Calculated properties

At the r2SCAN meta-GGA level, Cs3Br2Cl3 in No. 123 shows a formation energy from the elements of -1.70 eV/atom.
At the r2SCAN+U level, Fe5(OH)4F6 in P-1 shows a net spin moment of 0.63 μB/atom.
According to r2SCAN+U, cubic perovskite RbVF3 has a largest site-resolved magnetic moment of 2.28 μB, a saturation magnetisation μ_0M_s of 0.00 T and a lowest energy among non-FM spin configurations, referenced to FM of -32 meV per magnetic atom.
At the r2SCAN meta-GGA level, K3SbSe4 (potassium tetraselenoantimonate) in No. 161 shows a density of 3.52 g/cm^3, a decomposition energy (negative if stable) of -31 meV per atom and a cohesive energy of 2.93 eV/atom.
According to HSE06 hybrid DFT, TlHfF5 in No. 38 has a calculated direct gap Eg^dir of 3.87 eV.
At the DFT (PBE) level, GdNbN2 in No. 194 shows a K0 of 225 GPa.
At the r2SCAN+rVV10 level, Pb2LuNbO6 in No. 146 shows a calculated VBM–CBM gap of 3.26 eV.
According to r2SCAN+rVV10, Na2Se (sodium selenide) in No. 142 has a formation energy from the elements of -1.18 eV/atom. In the lab, Na2Se (Fm-3m) shows a formation enthalpy of -343 kJ/mol (reaction calorimetry in liquid ammonia).
At the r2SCAN meta-GGA level, Hf2Ti3Ni2Os3 in No. 51 shows a formation energy from the elements of -0.66 eV/atom.
According to r2SCAN meta-GGA, Zr10Pb3Bi3 in No. 189 has a formation energy from the elements of -0.40 eV/atom.
According to rev-vdW-DF2, GaBrCl2 in No. 12 has a volume of 30.6 Å3/atom.
According to r2SCAN+U, Mn3WO6 in No. 148 has a net spin moment of 0.00 μB/atom.
According to PBEsol+DMFT at 600 K, paramagnetic, VIBr2 in No. 2 (double counting: following, kelvin: 600) has a largest PM-state long-lived site magnetic moment along one axis calculated with DMFT of 2.1 μB.
According to DFT (PBE), Ag2LaO4 in No. 88 has a density of 7.02 g/cm^3, a decomposition energy (negative if stable) of 10 meV per atom, a cohesive energy of 4.42 eV/atom and an electronic DOS g(EF) of 0.56 per eV per atom.
At the HSE06 hybrid DFT level, LiBe(SO4)F in No. 11 shows a volume of 10.6 Å3/atom.
According to HSE06 hybrid DFT, LiZrPdAl in No. 216 has a calculated direct gap Eg^dir of 1.46 eV.
According to r2SCAN meta-GGA, Tl4Cu3F12 in No. 148 (remark: the magnetic order is undecided) has a largest site-resolved magnetic moment of 0.72 μB, a saturation magnetisation μ_0M_s of 0.00 T and a lowest energy among non-FM spin configurations, referenced to FM of -8.5 meV per magnetic atom.
At the r2SCAN+D4 level, P4S16 in P-1 shows a net spin moment of 0.00 μB/atom.
According to r2SCAN+rVV10, LiVF3 in Fdd2 has a largest site-resolved magnetic moment of 2.19 μB, a saturation magnetisation μ_0M_s of 0.00 T and a lowest energy among non-FM spin configurations, referenced to FM of -141.8 meV per magnetic atom.
At the r2SCAN meta-GGA level, LiOCN (lithium cyanate) in No. 160 shows a density of 1.89 g/cm^3, a decomposition energy (negative if stable) of 102 meV per atom and a cohesive energy of 5.27 eV/atom.
According to r2SCAN meta-GGA, RbAgPO4 in No. 49 has a net spin moment of 0.00 μB/atom.
According to the learned potential PET-OMATPES, KYbSi2O6 in No. 15 has an energy of the lowest-lying other structure found minus that of the crystal (machine-learning interatomic potential at its own optimised geometries) of 57 meV per atom.
According to HSE06 hybrid DFT, AtIBr in No. 2 has a calculated VBM–CBM gap of 1.82 eV.
According to diffusion Monte Carlo on cohesion (with LDA's fixed nodes), KAgF6 in No. 148 has a DMC cohesive energy of 2.29 eV/atom.